With SevenNet-0 (machine-learned potential), we obtain for MgBeO2 (P3m1, trigonal) (+0.5% strain applied along the [1-100] axis) a strain energy E_s of 0.092 meV per atom and a stress along the uniaxial loading direction (positive for tension) of 0.609 GPa.

Calculations on cubic SRO with WC yield a calculated VBM–CBM gap of 0.0 eV. As measured, SrRuO3 (Pnma) has a band gap of 0 eV (a metal, no gap).

Calculations on Al8Te3Se3S2 (Pm, monoclinic) with r²SCAN+D3(BJ) yield an average electron effective mass of 0.57 m_e.

Calculations on zinc-blende Si0.5Ge0.5 (F-43m, cubic) (+1% isotropic strain within the (001) plane) with PBEsol (remark: without LO-TO splitting) yield a top zone-centre optical mode of 402 cm-1. In experiments on Si0.5Ge0.5 (diamond-type random alloy, Fd-3m), the highest zone-centre phonon is 490 cm⁻¹ (film, 300 K, Raman scattering).

With PET-MAD-S 1.6+D3(BJ) (machine-learned potential), we obtain for zinc metasilicate (C2/m, monoclinic) (+2% strain applied along the [010] axis) (remark: without LO-TO splitting) a top zone-centre optical mode of 935 cm-1.

With rev-vdW-DF2, we obtain for tolbachite (copper(II) chloride) a maximum site-projected spin moment of 0.450 μ_B. Experiment gives it an ordered moment of 0.5 μB (for Cu, at 2 K, by neutron diffraction, on a powder).

With LDA, we obtain for AlPO4 (I-4) (-1.5% biaxial strain in the (001) plane) an atomic volume of 14 Å³ per atom. Experiment gives unstrained AlPO4 (I-4) a volume of 12.94 Å³/atom (diffraction).

With r²SCAN+SOC, we obtain for Cu6SeS5 (P3m1, trigonal) (at a pressure of 1.5 GPa) a N(E) within ~0.4 eV of E_F of 0.317 states/eV per atom.

Calculations on LiPdVF6 (P-31c, trigonal) with r2SCAN yield a net magnetic moment μ of 0.0 μB/atom.

With r2SCAN, we obtain for barium zirconium selenide (Pnma, orthorhombic) a shear modulus (VRH average) of 26.23 GPa, a VRH Young's modulus of 66.18 GPa, a ν_H of 0.262, a v_L (polycrystal) of 3.830 km s⁻¹ and a speed of sound (shear waves, polycrystal) of 2.176 km s⁻¹.

With PBEsol, we obtain for delta1-molybdenum mononitride (remark: without LO-TO splitting) a top zone-centre optical mode of 512 cm-1.

With PBE, we obtain for ordered GaP0.75As0.25 (Amm2, orthorhombic) a unit-cell parameter a of 3.937 Å, a b lattice parameter of 7.871 Å, a cell parameter along the c axis of 11.12 Å, a density ρ of 4.306 g cm⁻³ and an average nearest-neighbor distance of 2.395 Å.

Calculations on In2Au2O3S3 (C2, monoclinic) (+1% isotropic strain within the (100) plane) with HSE06@PBE yield a calculated VBM–CBM gap of 0.9 eV.

Calculations on silver (Fm-3m, cubic) with revPBE yield a bulk modulus of 78 GPa. Measurements on Ag (Fm-3m) find a bulk modulus of 102 GPa (fcc, 298 K, from elastic constants).

Calculations on RbNa5S6 (Amm2, orthorhombic) with PBEsol yield an average electron effective mass of 0.34 m_e.

Calculations on ordered W0.6Mo0.4 (Fmmm, orthorhombic) (-2.4% isotropic strain within the (100) plane) with PBE yield a N(E) within ~0.2 eV of E_F of 0.513 states/eV per atom, a strain energy E_s of 34.04 meV per atom and a mean biaxial stress (tension positive) of -14.22 GPa.